NbW3Mo (Fmm2), +2% [010] uniaxial strain; r²SCAN; length of lattice vector a: 3.171 Å; cell parameter along the b axis: 4.599 Å; unit-cell parameter c: 22.45 Å; density ρ: 15.02 g cm⁻³; average nearest-neighbor distance: 2.727 Å; minimum distance from Mo to its nearest neighbors: 2.707 Å
Tm4Fe4Ge7 (Fmm2); GGA-PBE; length of lattice vector a: 5.314 Å; cell parameter along the b axis: 19.51 Å; unit-cell parameter c: 19.48 Å
PbCd2SeTe2 (P3m1), pressurized to 2 GPa; r²SCAN; length of lattice vector a: 4.490 Å; unit-cell parameter c: 23.86 Å; density ρ: 6.109 g cm⁻³; average nearest-neighbor distance: 2.781 Å
SnO (Cmce), pressurized to 2 GPa; HSE06+D3; length of lattice vector a: 4.497 Å; cell parameter along the b axis: 5.086 Å; unit-cell parameter c: 11.68 Å; density ρ: 6.699 g cm⁻³; average nearest-neighbor distance: 2.130 Å; minimum distance from Sn to its nearest neighbors: 2.130 Å; vs experimental value: SnO (P4/nmm) at ambient pressure: density 6.5 g/cm³
In5GaN2As4 (Cm), (010) in-plane biaxial strain of -2%; r²SCAN; length of lattice vector a: 20.45 Å; cell parameter along the b axis: 4.050 Å; unit-cell parameter c: 6.873 Å; density ρ: 6.011 g cm⁻³; average nearest-neighbor distance: 2.309 Å; minimum distance from As to its nearest neighbors: 2.493 Å
YScTi4Co2 (Pm), pressurized to 10 GPa; r²SCAN; length of lattice vector a: 5.779 Å; cell parameter along the b axis: 3.033 Å; unit-cell parameter c: 7.557 Å; density ρ: 5.650 g cm⁻³; average nearest-neighbor distance: 2.439 Å; minimum distance from Ti to its nearest neighbors: 2.369 Å
GeSi2O6 (C222); r²SCAN; length of lattice vector a: 5.119 Å; cell parameter along the b axis: 9.025 Å; unit-cell parameter c: 5.658 Å; density ρ: 2.856 g cm⁻³; average nearest-neighbor distance: 1.623 Å
LaFeSnN (P4/nmm), no spin; r²SCAN; length of lattice vector a: 3.928 Å; unit-cell parameter c: 9.473 Å; density ρ: 7.440 g cm⁻³; average nearest-neighbor distance: 2.294 Å
Sr2Zn3Al5 (P-4m2), (110) in-plane biaxial strain of +1.5%; r²SCAN; length of lattice vector a: 4.350 Å; unit-cell parameter c: 11.32 Å; density ρ: 3.925 g cm⁻³; average nearest-neighbor distance: 2.767 Å; minimum distance from Al to its nearest neighbors: 2.610 Å; maximum distance from Al to its first-shell neighbors: 2.701 Å
In3Ga5Se5S3 (P3m1), pressurized to 2 GPa; HSE06+D3; length of lattice vector a: 3.754 Å; unit-cell parameter c: 31.44 Å; density ρ: 5.124 g cm⁻³; average nearest-neighbor distance: 2.460 Å; minimum distance from S to its nearest neighbors: 2.373 Å; maximum distance from S to its first-shell neighbors: 2.482 Å
C10H2F4O2S (P-1), pressurized to 1 GPa; r2SCAN+D3(BJ); length of lattice vector a: 5.508 Å; unit-cell parameter c: 10.45 Å; density ρ: 2.110 g cm⁻³; average nearest-neighbor distance: 1.308 Å; minimum distance from S to its nearest neighbors: 1.713 Å; maximum distance from S to its first-shell neighbors: 1.714 Å; vs experimental value: C10H2F4O2S (P-1): a = 5.802 Å (single crystal, 120 K, single-crystal X-ray diffraction, on the paper's own axes)
wurtzite-derived beta-CuGaO2, -2.4% [001] uniaxial strain; r²SCAN; length of lattice vector a: 5.385 Å; cell parameter along the b axis: 6.589 Å; unit-cell parameter c: 5.311 Å; density ρ: 5.826 g cm⁻³; average nearest-neighbor distance: 1.877 Å; minimum distance from O to its nearest neighbors: 1.848 Å; vs experimental value: CuGaO2 (Pna21): a = 5.46, b = 6.61, c = 5.274 Å (293 K, synchrotron powder X-ray diffraction, on the paper's own axes); unstrained CuGaO2 (R-3m): density 6.034 g/cm³ (X-ray)
CCl3F3Si (C2/m); HSE06+D3; length of lattice vector a: 11.88 Å; cell parameter along the b axis: 9.379 Å; unit-cell parameter c: 6.328 Å; density ρ: 1.917 g cm⁻³; average nearest-neighbor distance: 1.669 Å; lattice angle β of the conventional cell: 92.56 °; vs experimental value: a = 11.644, b = 9.383, c = 6.227 Å (single crystal, single-crystal X-ray diffraction, on the paper's own axes)
VCu3 (Fm-3m); r²SCAN; length of lattice vector a: 5.753 Å; density ρ: 8.429 g cm⁻³; average nearest-neighbor distance: 2.491 Å; shortest distance between copper and a neighbouring atom: 2.491 Å
Ru2Ir9Co (P4/mmm), pressurized to 4.5 GPa; r²SCAN; length of lattice vector a: 3.807 Å; unit-cell parameter c: 11.40 Å; density ρ: 20.00 g cm⁻³; average nearest-neighbor distance: 2.677 Å; minimum distance from Co to its nearest neighbors: 2.676 Å; maximum distance from Co to its first-shell neighbors: 2.692 Å
CdZnTe2 (R3m), (0001) in-plane biaxial strain of -2%; GGA-PBEsol; length of lattice vector a: 4.333 Å; unit-cell parameter c: 22.12 Å; density ρ: 5.999 g cm⁻³; average nearest-neighbor distance: 2.654 Å; minimum distance from Cd to its nearest neighbors: 2.747 Å; maximum distance from Cd to its first-shell neighbors: 2.779 Å